Simulation summary

[hybrid DFT (HSE06)] orthorhombic tantalum pentoxide in Pmmm, no. 47: calculated E_g^dir = 2.06 eV; vs measured: Ta2O5 (Amm2): band gap 4.0 eV (powder, diffuse reflectance)
[DFT (r2SCAN)] hexagonal ScAuGe in P6_3mc, no. 186: modulus of rigidity = 50.7 GPa, modulus of elasticity in tension = 132 GPa
[DFT (r2SCAN)] Ba2YCu3O8 in P4/mmm: volumetric mass density = 6.58 g cm⁻³, energy relative to competing phases = 88 meV atom⁻¹, E_coh per atom = 4.94 eV per atom, density of states at the Fermi level = 0.35 per eV per atom
[DFT (r2SCAN)] orthorhombic MoCoSi in Pnma, no. 62: maximum local magnetic moment = 0.66 μ_B, volume magnetization μ_0M = 0.28 T, unsigned degree of spin polarisation at E_F = 34 %, energy gain of the FM state over the most stable alternative spin configuration = 8 meV per magnetic atom
[DFT (r2SCAN)] tetragonal copper bismuth oxide in I4cm, no. 108: volumetric mass density = 8.34 g cm⁻³, energy relative to competing phases = 88 meV atom⁻¹, E_coh per atom = 3.91 eV per atom; vs measured: Bi2CuO4 (P4/ncc): density 8.56 g/cm³
[DFT (PBE)] Heusler TmPd2Sn: modulus of rigidity = 27.2 GPa, modulus of elasticity in tension = 76 GPa
[DFT (r2SCAN)] orthorhombic LaCo2AsN in Cmcm, no. 63: ΔE_f = -0.7 eV per atom
[hybrid DFT (HSE06)] monoclinic Pb(BF4)2 in C2/m, no. 12: mean atomic volume = 12 Å^3/atom